NbO4Sr2 (I4/mmm, tetragonal) by HISS → volume per atom 14.4 Å³ per atom
CdSeTe2Zn2 (I-4m2, tetragonal) by DFT (r2SCAN) → volume per atom 28.6 Å³ per atom
MgGeP2 (P-4m2) by vdW-DF-cx → volume per atom 22.0 Å³ per atom
Cu3Ag (I4/mmm) by EAM (force field) → volume per atom 13.5 Å³ per atom
Na3As-type Li3P, at p = 9 GPa by DFT (r2SCAN) → volume per atom 12.4 Å³ per atom [observed: Li3P (P63/mmc) at ambient pressure: volume 14.63 Å³/atom (167 K, diffraction)]
NbCo (P4/mmm) by DFT (r2SCAN) → volume per atom 13.8 Å³ per atom
GeHf2Nb (P4/mmm, tetragonal) by DFT (r2SCAN) → volume per atom 18.9 Å³ per atom
Cu2HgPbSSe3 (Cm) by DFT (PBEsol) → volume per atom 24.1 Å³ per atom